Q: What does vdW-DF3-opt1 give for InCu₄La in F4̄3m (+2% biaxial strain parallel to (001)) (remark: without LO-TO splitting)?
A: The ω_max(Γ) is 218 cm⁻¹.

Q: What does LDA (VWN) give for ZrSi₂ (zirconium disilicide) in P6₂22?
A: The N(E) within ~0.2 eV of E_F is 0.468 states/eV per atom.

Q: What does HISS give for Ca4La2AlInO2 in I4/mmm?
A: The calculated E_gap is 0.00 eV.

Measurements on unstrained AuSn (B8_1, P63/mmc) find a band gap of 0 eV (a metal, no gap).
Task: estimate the HSE06 result for δ-AuSn in P63/mmc (-0.5% uniaxial strain along [11-20]).
Answer: calculated E_gap 0.00 eV

Q: What does WC give for RuTa₂ in I4/mmm?
A: The heat of formation is -0.28 eV/atom.

Task: estimate the optPBE-vdW result for IrLaGe in P6̄m2.
Answer: cell volume per atom 22.8 Å3/atom

Q: What does PBEsol give for LiYPdPb in F-43m (remark: doubtful)?
A: The total (electronic + ionic) dielectric constant is 30.5.

In the lab, Ag3PO4 (P-43n) shows a volume of 13.68 Å³/atom (diffraction).
Q: What does HSE06 give for Ag₃PO₄ (silver(I) phosphate) in P3̄m1?
A: The cell volume per atom is 14.5 Å3/atom.

Task: estimate the PBEsol+DMFT result for MoZrS₄ in Pm.
Answer: maximum PM-phase persistent d-shell moment 0.310 μ_B, maximum short-time (τ = 0) d-shell moment 1.772 μ_B and m*/m_band 1.139

Task: estimate the GFN1-xTB (tight binding) result for ordered PbSe₀.₈Te₀.₂ in C2/m (ε_[001] = +0.75%, uniaxial) (remark: without LO-TO splitting).
Answer: ω_max(Γ) 179 cm⁻¹

Experiment gives InP (F-43m) a highest zone-centre phonon of 306.9 cm⁻¹ (zinc blende (B3), confocal micro-Raman).
Task: estimate the GFN1-xTB (tight binding) result for zinc-blende InP in F-43m (remark: without LO-TO splitting).
Answer: ω_max(Γ) 332 cm⁻¹

Task: estimate the WC result for MnPtCu2 in I4/mmm.
Answer: net spin moment 1.03 μB/atom

Task: estimate the r²SCAN+D3(BJ) result for IrTeCl in P3m1.
Answer: heat of formation -0.45 eV/atom

Experiment gives SrGa2O4 (phase not stated) an optical gap of 4.7 eV (optical absorption).
Task: estimate the HSE06 result for SrGa₂O₄ (strontium gallate) in Pnma.
Answer: calculated E_gap 4.71 eV

Q: What does r2SCAN give for Zn₂HgTe₃ in P3m1 (+1.2% shear, axes [11̄00] and [112̄0])?
A: The frequency of the lowest Γ-point optical mode (negative values denote imaginary frequencies) is 24.08 cm⁻¹.

Task: estimate the PBEsol result for HgCd3Te4 in I-42m.
Answer: heat of formation -0.32 eV/atom